First-principles data

GGA-PBE gives Ni2MgP (space group #62) (under uniaxial strain of -1% in the [001] direction) a calculated energy band gap of 0.0 eV.
TPSS predicts that NbTaSb2O10 (space group #6) (biaxially strained by +1.2% in the (001) plane) has a calculated energy band gap of 0.8 eV.
HSE06@PBE predicts that N-melilite (Y2Si3N4O3) has a calculated energy band gap of 4.2 eV.
PBE0 predicts that ZrTiS4 (space group #164) (biaxially strained by +2.4% in the (0001) plane) has a calculated energy band gap of 1.7 eV.
r²SCAN gives GaAlInScN4 (space group #74) (biaxially strained by +1.6% in the (010) plane) a calculated energy band gap of 2.3 eV.
HSE06 predicts that Ge2InGaS5 (space group #156) (remark: doubtful: the step to a band edge, which was taken from another method's bands, may not hold here) has a calculated energy band gap of 0.3 eV.
HSE06@PBE predicts that MoSnS4 (space group #187) (under uniaxial strain of +4.5% in the [0001] direction) has a calculated energy band gap of 0.4 eV.
HSE06@PBE gives NbTaO5 (space group #10) (biaxially strained by +2.25% in the (001) plane, cell otherwise fixed) a calculated energy band gap of 4.3 eV.
When unstrained SiO2 (quartz, P3121) is measured, the band gap is 9.0 eV (approximate). vdW-DF2 gives silica (SiO2) (space group #33) (biaxially strained by -3% in the (001) plane) a calculated energy band gap of 5.6 eV.
PBE0@PBE gives bayerite H3AlO3 (space group #14) (biaxially strained by -3% in the (100) plane, cell otherwise fixed) a calculated energy band gap of 8.5 eV.
When In0.5Ga0.5N (alloy, wurtzite, P63mc) is measured, the band gap is 1.75 eV (film, 295 K, optical absorption). GGA-PBE predicts that InGaN2 (space group #166) has a calculated energy band gap of 0.6 eV.
BLYP predicts that Ga3InP2As2 (space group #25) (biaxially strained by -0.5% in the (001) plane) has a calculated energy band gap of 0.7 eV.